Simulation summary

formula; symmetry; case; functional; remark; result; expt.
perovskite-type RbNbO3; Amm2; -; mBJ; doubtful; directionally averaged hole effective mass (harmonic mean) 2.041 m_e; -
Al1 As1 Cs1 H1; #156; -; HISS; doubtful; directionally averaged hole effective mass (harmonic mean) 0.487 m_e; -
Fe2SiSe; Cmcm; -; hybrid DFT (HSE06); -; calculated band gap 0.00 eV; -
Ca-Au-Sn compound CaAu₂Sn₂; #12; -; PET-MAD-S 1.6 (machine-learned potential); -; Debye temperature from elastic constants 156.1 K; -
MgAuB4; P6/mmm; 2 + 2 superlattice; TM; -; electronic density of states near the Fermi level (within about 0.4 eV) 0.274 states/eV per atom; -
cristobalite-type GeO₂; #92; -; DFT (LDA); -; calculated band gap 3.25 eV; GeO2 (rutile, P42/mnm): band gap 4.6 eV (single crystal, spectroscopic ellipsometry)
tantalum niobium sulfide TaNbS₄; #187; SL with (m, n) = (3, 3); DFT (LDA); -; electronic density of states near the Fermi level (within about 0.4 eV) 0.684 states/eV per atom; -
Ba2 Br2 C1 N1 P1; #8; -; TASK; -; median of the optical transition energies 8.964 eV; -
MnP-type IrSi; -; -; DFT (r2SCAN); -; ΔH_f -0.73 eV per atom; formation enthalpy -127.6 kJ/mol, or -0.6612 eV/atom (powder, high-temperature mixing calorimetry)
Ti-Ta-Ru-Ni compound TiTaRuNi₃; #160; -; DFT-PBEsol; -; calculated band gap 0.00 eV; -
Ag1 Cd1 Cu1 S2 Se2 Sn1; #5; SL with (m, n) = (1, 1); hybrid DFT (HSE06); -; calculated band gap 0.83 eV; -
IrIn2Sn2; Aea2; 1 + 1 superlattice; PET-MAD-S 1.6 (machine-learned potential); -; bulk modulus 78 GPa; -